Computed values

Ta5 W1 (P4/mmm, tetragonal) by EAM (force field) => volume 18 Å3/atom
Ge3SiO8 (Cmmm) by r2SCAN => volume 9 Å3/atom
TiSiO<sub>4</sub> (titanium orthosilicate) (Cmmm, orthorhombic) by rMS-RPBEl => volume 9 Å3/atom
Hf1 N4 Nb1 Zr2 (I4/mmm, tetragonal) by PBEsol => volume 11 Å3/atom
Lu3RhNi2 (P4/mmm) by r²SCAN+rVV10 => volume 18 Å3/atom
FeCo4 (R-3m) by PBEsol => volume 11 Å3/atom
Au1 Ca2 Pt3 (R-3m, rhombohedral) by AM05 => volume 19 Å3/atom
Au1 Nb1 Ta2 (P4/mmm, tetragonal) by PET-MAD-S 1.6 (machine-learned potential) => volume 18 Å3/atom
H2 Li1 N1 (P-42<sub>1</sub>m, tetragonal) by r²SCAN+D3(BJ) => volume 7 Å3/atom [experiment: H2 Li1 N1 (I-4): volume 8.13 Å³/atom (diffraction)]
Au1 Ba4 Mg2 Pt1 Sn4 (Imm2, orthorhombic) by PBEsol => volume 32 Å3/atom
BaSnSSe (Pmm2) by r2SCAN => volume 32 Å3/atom
Ag4 Cl5 Na1 (I4/mmm, tetragonal), -0.75% strain applied along the [001] axis by PBEsol => volume 20 Å3/atom
Pd2 Sr1 Zn1 (R-3m, rhombohedral) by PBEsol => volume 21 Å3/atom
Co1 Ni3 (P4/mmm, tetragonal) by r2SCAN => volume 11 Å3/atom
Cu2O (Pn-3m), +2.25% uniaxial strain along [111] by rigid-ion Morse (force field) => volume 13 Å3/atom [experiment: unstrained Cu2O (Pn-3m): volume 12.97 Å³/atom (diffraction)]
Ca3WO6 (P21/c), +1.2% biaxial strain in the (100) plane by PBEsol => volume 13 Å3/atom [experiment: unstrained Ca3WO6 (P21/c): volume 12.91 Å³/atom (diffraction)]
beta-ZrSi (Cmcm) by r2SCAN => volume 18 Å3/atom [experiment: volume 17.49 Å³/atom (diffraction)]
Al1 In1 N3 Sc1 (P3m1, trigonal), -2.25% strain applied along the [1-100] axis by TPSS => volume 11 Å3/atom
Al3 Ga1 Ni4 (P4/mmm, tetragonal) by PET-OMat-S (machine-learned potential) => volume 12 Å3/atom
Nb1 Pd2 (Fmmm, orthorhombic) by SOGGA => volume 15 Å3/atom
Nb5In (P4/mmm) by PET-OMat-S (machine-learned potential) => volume 19 Å3/atom
K2 Li2 Se4 Ti1 (C222, orthorhombic) by HSE06 => volume 28 Å3/atom
wurtzite gallium phosphide, ε<sub>biax</sub> = +3.6% in the (10-10) plane by LDA => volume 21 Å3/atom [experiment: unstrained GaP (F-43m): volume 20.24 Å³/atom (diffraction)]
Pd8 S1 Te1 (P-4, tetragonal) by PET-MAD-S 1.6 (machine-learned potential) => volume 16 Å3/atom